PET-MAD-S 1.6 (machine-learned potential) run on GaSe, sheet, +0.5% uniaxial strain along a shortest lattice vector finished: energy relative to the unstrained cell = 0.165 meV/atom, uniaxial stress, positive in tension = 0.351 N/m
PBE run on tetragonal SiS2 [I-42d, tetragonal], (001) in-plane biaxial strain of +1.6% (remark: without LO-TO splitting) finished: highest zone-center phonon = 525 cm⁻¹; vs experimental value: unstrained SiS2 (bulk chain structure of edge-sharing tetrahedra, Ibam): highest zone-centre phonon 630 cm⁻¹ (Raman)
PBE run on Ag3PO4 [C2/c], +1% biaxial strain in the (010) plane finished: hole mass (harmonic mean over directions) = 1.608 m_e, energy relative to the unstrained cell = 0.457 meV/atom, mean in-plane stress, positive in tension = 0.599 GPa
r2SCAN run on SrCaAsI [Pmm2] finished: formation energy = -1.4 eV per atom
vdW-DF run on scandium copper selenide (ScCu3Se3) [R-3, rhombohedral] finished: hole mass (harmonic mean over directions) = 0.329 m_e
PBEsol run on platinum molybdenum sulfide (PtMoS4) [Imma, orthorhombic] finished: density of states within about 0.4 eV of the Fermi level = 0.560 states/eV per atom
PBEsol run on osmium ruthenium arsenide (OsRu3As8) [C2/m, monoclinic] finished: volume = 17 Å³ per atom
PBEsol run on GeAl [Cmmm, orthorhombic] finished: formation energy = 0.2 eV per atom
rev-vdW-DF2 run on MnPS3 [C2/m, monoclinic], +1.6% (001) biaxial strain, out-of-plane dimension fixed finished: mean distance to the nearest neighbour = 2.160 Å, shortest distance from P to its first shell of neighbours = 2.052 Å, longest distance from P to its first shell of neighbours = 2.205 Å
PBE+D3(BJ) run on TaSn2Se6 [P-3m1], +3% biaxial strain in the (0001) plane finished: strain normal to the (0001) plane = -2.281 %
r²SCAN+D3(BJ)-ATM run on silver gold chloride (Ag2AuCl3) [P-3m1, trigonal] (remark: doubtful: it includes the strain energy of another functional's geometry) finished: formation energy = -0.4 eV per atom
PBE run on Ti2Ni2N3F3 [R3, rhombohedral], (0001) in-plane biaxial strain of -1% finished: largest spin moment on one atom = 1.363 μB, energy relative to the unstrained cell = 2.504 meV/atom, mean in-plane stress, positive in tension = -3.234 GPa